Bi1 Gd1 Te1 (#129)
functional: r²SCAN
rigidity modulus: 34 GPa
modulus of elasticity: 87 GPa

As1 Au1 Ca1 (#194)
functional: GGA-PBE
cell volume per atom: 22.9 Å^3/atom

magnesium tin nitride (#141)
functional: HSE
calculated band gap: 2.83 eV
expt.: MgSnN2 (alloy, Fm-3m): band gap = 2.3 eV

Cl4 Rb4 Se1 Sn1 (#11)
functional: r²SCAN+rVV10
net spin moment: 0.00 Bohr magnetons per atom

magnesium metavanadate (#139)
functional: r²SCAN
mass per unit volume: 1.49 g/cm3
cohesion energy: 5.74 eV/atom

Be1 C1 N2 (#119)
functional: r²SCAN
mass per unit volume: 2.15 g/cm3
formation energy with respect to competing phases: 57 meV atom⁻¹
cohesion energy: 5.79 eV/atom

Al1 Ba1 H1 Si1 (#156)
functional: r²SCAN+rVV10
calculated band gap: 0.94 eV

Cr1 Fe1 Sc1 Si2 (#129), double counting: fixed, kelvin: 600
functional: PBEsol+DMFT at 600 K with a fixed double counting
spectral weight on magnetic ions normalised to the total at the poorer edge of the DMFT energy gap, assigned 0 if there is no gap or a broad band sets it: 0.0 %

sodium antimonite (#15)
functional: GGA-PBE
mass per unit volume: 4.51 g/cm3
formation energy with respect to competing phases: 2 meV atom⁻¹
cohesion energy: 3.98 eV/atom

Cr1 O3 V1 (#73)
functional: r²SCAN+U
cell volume per atom: 10.2 Å^3/atom

Co3NiB4 (Pm)
functional: r²SCAN
cell volume per atom: 7.7 Å^3/atom

Co2 Ir1 V5 (#115)
functional: r²SCAN
mass per unit volume: 9.38 g/cm3
cohesion energy: 5.26 eV/atom
density of states at the Fermi level: 0.87 per eV per atom

KCo4Be2As2 (P4/mmm)
functional: r²SCAN
cell volume per atom: 14.7 Å^3/atom

ZnTe (P-43n)
functional: GGA-PBE
mass per unit volume: 5.90 g/cm3
formation energy with respect to competing phases: 312 meV atom⁻¹
cohesion energy: 1.92 eV/atom
density of states at the Fermi level: 0.53 per eV per atom
expt.: ZnTe (ZnS type, F-43m): cohesive energy = 109 kcal/mol (atomization enthalpy at 298 K, thermochemical cycle); ZnTe (zincblende, F-43m): density = 5.6 g/cm³ (300 K)

I6 Sr1 Th2 (#12)
functional: r²SCAN+rVV10
cell volume per atom: 39.6 Å^3/atom

Cu3 Hf1 Li1 S4 (#215)
functional: r²SCAN
cell volume per atom: 19.3 Å^3/atom

Be2 I6 Mn1 (#72)
functional: r²SCAN+U+rVV10
calculated band gap: 3.68 eV

hafnium dinitride (#194)
functional: an optimally tuned hybrid (PBE-based)
optimally tuned short-range exact-exchange fraction: 20.4 %
quadratic spread of the Wannier function used to tune the functional: 1.67 Å²

Al2 Hf6 O1 (#139)
functional: HSE
calculated band gap: 0.00 eV

B12 Ta5 (#71), no spin
functional: GGA-PBE
mass per unit volume: 10.67 g/cm3
cohesion energy: 7.46 eV/atom
density of states at the Fermi level: 0.18 per eV per atom

Cd1 Mg1 Se2 (#26)
functional: r²SCANh
formation enthalpy: -1.16 eV/atom

B1 Be1 Nb1 (#187)
functional: PBEsol, harmonic
PBEsol frequency of the lowest zone-center optical mode (imaginary given as negative): 410 cm^-1
highest Γ-point phonon frequency without LO-TO splitting (PBEsol): 830 cm^-1
lowest cell-doubling zone-boundary phonon frequency from PBEsol (imaginary frequencies given as negative): 200 cm^-1
largest imaginary phonon frequency from PBEsol (shown as negative, 0 if none): 0 cm^-1
upper edge of the PBEsol phonon spectrum: 866 cm^-1
average phonon wavenumber in GGA-PBEsol: 490 cm^-1

Nb4 Si1 Te4 (#124)
functional: r²SCAN+rVV10
calculated band gap: 0.00 eV

CsBaBr3 (Pnma)
functional: r²SCAN
cell volume per atom: 41.8 Å^3/atom

Cs2 Hg3 S4 (#72)
functional: r²SCAN+rVV10
mass per unit volume: 6.33 g/cm3
formation energy with respect to competing phases: -49 meV atom⁻¹
cohesion energy: 2.54 eV/atom

Pt2 Sn2 Th1 (#11)
functional: r²SCAN
cell volume per atom: 22.4 Å^3/atom

In2 P1 S1 (#38)
functional: r²SCAN
net spin moment: 0.00 Bohr magnetons per atom

As1 Fe1 Ni1 O5 (#15), transition: Néel
functional: r²SCAN+U fit to orders
Néel temperature in the mean-field approximation from a fit to the energies of magnetic configurations: 324 K
paramagnetic Curie temperature θp by total-energy mapping of magnetic orders: -312 K
magnon band width W_mag (fit to spin configurations): 45 meV
spin-wave velocity (total-energy mapping): 15.3 km/s

rutile MgF2 (P42/mnm), (110) surface
functional: r²SCAN
E_vac − E_VBM: 9.29 eV

Cu1 Hf4 In2 (#65)
functional: r²SCAN
cell volume per atom: 20.1 Å^3/atom

C11b Zr2Pd
functional: GGA-PBE
mass per unit volume: 7.91 g/cm3
cohesion energy: 5.86 eV/atom
density of states at the Fermi level: 0.70 per eV per atom
expt.: Zr2Pd (amorphous): density = 7.97 g/cm³ (melt-spun metallic glass, nominal composition)

F7 Hf1 Mg1 Rb1 (#63)
functional: r²SCAN
mass per unit volume: 4.97 g/cm3
cohesion energy: 5.34 eV/atom